Calculated properties

[M06-SX] Pb₃SnTe₄ [C2/m, #12]: calculated smallest direct gap = 1.001 eV
[PBEsol] scheelite-type zirconium orthogermanate: calculated smallest direct gap = 4.011 eV
[HSE03] V₂Te₉ [C2/c, #15]: calculated smallest direct gap = 0.726 eV
[PBEsol] MgAl₁₀O₁₆ [R3m, #160], +1.6% strain applied along the [1-100] axis: calculated smallest direct gap = 4.542 eV
[HSE12s] Nb2Ir2GaBi [I-42d], on the lattice of Nb2Co2GaBi: calculated smallest direct gap = 1.070 eV, hole mass (harmonic mean over directions) = 0.427 m_e, shear modulus (Hill average) = 98.43 GPa, Young's modulus (Hill average) = 270.5 GPa, elastic constant C11 = 473.9 GPa, elastic constant C12 = 300.7 GPa
[rev-vdW-DF2] ordered ScInSe₀.₅S₂.₅ [Cm, #8]: calculated smallest direct gap = 0.957 eV
[r²SCAN] chalcopyrite zinc silicon diarsenide [I-42d, #122], uniaxial strain ∥ [001]: +3.6%, transverse dimensions constant: calculated smallest direct gap = 1.386 eV [observed: unstrained ZnSiAs2 (chalcopyrite, I-42d): smallest direct gap = 2.12 eV (300 K, A transition, pseudodirect material)]
[TASK] ordered Pt₂CuSe₁.₅S₁.₅ [P3m1, #156], lattice fixed to that of Pt₄Ag₂Se₃S₃ (remark: doubtful: the gap is so narrow that the bands may be crossed or inverted): calculated smallest direct gap = 0.231 eV
[HSE06] CaLa₂O₄ [Fd-3m, #227]: calculated smallest direct gap = 5.364 eV, shear modulus (Hill average) = 39.84 GPa, Young's modulus (Hill average) = 105.1 GPa, elastic constant C11 = 141.6 GPa, elastic constant C12 = 73.96 GPa, elastic constant C44 = 44.43 GPa
[HSE06] GeTiO₃ [I4/m, #87]: calculated smallest direct gap = 2.768 eV
[PBE0] LaTiNO₂ [I2₁2₁2₁, #24]: calculated smallest direct gap = 3.040 eV
[r²SCAN] Mg₂OS [Pmmn, #59]: calculated smallest direct gap = 3.932 eV
[LDA] ilmenite-type ZnGeO3 [R-3], -2.25% biaxial strain in the (11-20) plane: calculated smallest direct gap = 2.708 eV
[MVS] ordered SrCaSi₀.₅Ge₀.₅ [Imma, #74], -1.5% isotropic strain within the (001) plane: calculated smallest direct gap = 0.923 eV
[RS-DDH] Ge₂H₄O₂SSe [Pc, #7], pressure: 3 GPa: calculated smallest direct gap = 4.401 eV
[HSE06+D3] C₅H₄N₂O₃Se₂ [P-1, #2]: calculated smallest direct gap = 3.363 eV
[PBEsol] WO3 [Pbcn], -3% biaxial strain in the (001) plane, other dimensions held: calculated smallest direct gap = 1.592 eV [observed: unstrained WO3 (P21/c): smallest direct gap = 3.5 eV (direct optical gap, photoelectrochemical)]
[LDA] LiBi4Nb3O14 [C2/c], +4.5% shear strain between [001] and [010]: calculated smallest direct gap = 2.960 eV [observed: unstrained LiBi4Nb3O14 (C2/c): band gap = 3.0 eV (UV-visible spectra)]
[HSE06] RbNiO₆I [P312, #149], lattice fixed to that of KNiO₆I: calculated smallest direct gap = 3.253 eV
[QSGW] Ag₂HfTeO₆ [Fm-3m, #225]: calculated smallest direct gap = 4.535 eV
[rMS-RPBEl] Ba₂Mg₂Sb₃ [C2/m, #12], +0.5% strain applied along the [001] axis: calculated smallest direct gap = 0.471 eV
[PBEsol] SrCaSnP₂ [Cmc2₁, #36]: calculated smallest direct gap = 0.688 eV
[r2SCANh] C₃H₆N₈O [P2₁/c, #14], pressure: 2 GPa: calculated smallest direct gap = 4.009 eV
[HSE06+D3] ZrAs₂O₆F₂ [P-3m1, #164] (remark: doubtful: it relaxed to a cell whose proportions differ from the given one's by over 8%): calculated smallest direct gap = 5.875 eV